First-principles data

## CsCl-type LiAu
SevenNet-l3i5 (machine-learned potential) results
volume per atom: 15 Å³/atom

## La4N3F3 (P2/m), -1.5% biaxial strain in the (001) plane
PET-MAD-S 1.6 (machine-learned potential) results
volume per atom: 17 Å³/atom

## MnP-type PdSi (Pnma)
DFT-LDA results
volume per atom: 14 Å³/atom
experimental value: volume 14.51 Å³/atom (diffraction)

## monoclinic Ge2Bi2Te5 (Cm, no. 8), +1% biaxial strain in the (010) plane
optB88-vdW results
volume per atom: 35 Å³/atom

## rhombohedral InAlO3 (R3, no. 146)
SevenNet-0+D3(BJ) (machine-learned potential) results
volume per atom: 11 Å³/atom

## LuBi2O4Cl (P4/mmm)
DFT (PBE) results
volume per atom: 17 Å³/atom
experimental value: volume 16.18 Å³/atom (diffraction)

## Li2PbSn (P4/mmm), -1.5% uniaxial strain along [110]
vdW-DF-cx results
volume per atom: 21 Å³/atom

## SrCa3Si8 (C222), -2.4% uniaxial strain along [010]
DFT (PBEsol) results
volume per atom: 21 Å³/atom

## BaTl2 (P63/mmc), +1.5% biaxial strain in the (0001) plane
DFT (PBEsol) results
volume per atom: 34 Å³/atom

## monoclinic Ga4B2N3Sb3 (Cm, no. 8)
PET-MAD-S 1.6 (machine-learned potential) results
volume per atom: 17 Å³/atom

## L10 MnGa (P4/mmm)
DFT (PBE) results
volume per atom: 13 Å³/atom

## half-Heusler DyNiSb
DFT (PBEsol) results
volume per atom: 21 Å³/atom
experimental value: volume 20.92 Å³/atom (diffraction)

## cubic TmYAg2 (Fm-3m, no. 225)
MACE-MPA-0 (machine-learned potential) results
volume per atom: 24 Å³/atom

## orthorhombic BC2N (Pmm2, no. 25), -0.75% biaxial strain in the (100) plane
DFT (PBE) results
volume per atom: 6 Å³/atom

## rhombohedral HgSbS2 (R-3m, no. 166)
DFT (PBEsol) results
volume per atom: 23 Å³/atom

## A15 Nb3Pt (Pm-3n), at 6 GPa
PET-OMat-S (machine-learned potential) results
volume per atom: 17 Å³/atom
experimental value: Nb3Pt (Pm-3n) at ambient pressure: volume 17.16 Å³/atom (diffraction)